Computed values

PBEsol predicts that tetragonal MnCuCo4Sn2 (P4/mmm) (+1.5% biaxial strain in the (001) plane, other dimensions held) has a computed E$_{gap}$ of 0.0 eV. HSE06@PBE predicts that wolframite InTaO4 (P2/c) (-1% uniaxial strain along [100]) has a computed E$_{gap}$ of 5.5 eV. HSEsol predicts that Ru$_3$GaGe$_2$ (P-6m2, hexagonal) has a computed E$_{gap}$ of 0.0 eV. M06-2X gives K$_5$PdAgO$_2$ (P4/mmm, tetragonal) (remark: doubtful) a computed E$_{gap}$ of 3.0 eV. PBEsol gives W2RuCo (P4/mmm) a computed E$_{gap}$ of 0.0 eV. HSE06 gives Ca$_2$HgO$_3$ (Immm, orthorhombic) a computed E$_{gap}$ of 1.8 eV. LDA gives InCrFCl2 (P4/mmm) (spins parallel) a computed E$_{gap}$ of 0.0 eV. PBEsol+D3(BJ) gives SnSSe (Ima2, orthorhombic) (Ima2 ordered phase, 71% dissimilar pairs) a computed E$_{gap}$ of 1.3 eV. In the lab, SnSSe (alloy, P-3m1) shows a band gap of 1.59 eV (nanostructure, diffuse reflectance). HSE06 predicts that Ag$_3$SO$_4$F (P-43m, cubic) has a computed E$_{gap}$ of 2.6 eV. HSE12 gives K4CuBr5 (R3m) a computed E$_{gap}$ of 3.5 eV. TASK gives chalcopyrite AgTlTe$_2$ a computed E$_{gap}$ of 0.0 eV. Measurements on AgTlTe2 (phase not stated) find a band gap of 0.6 eV. vdW-DF-cx predicts that W$_3$Se$_3$S$_2$Te (Cm, monoclinic) (shear strain of +6.75% between the [100] and [010] directions) has a computed E$_{gap}$ of 0.9 eV.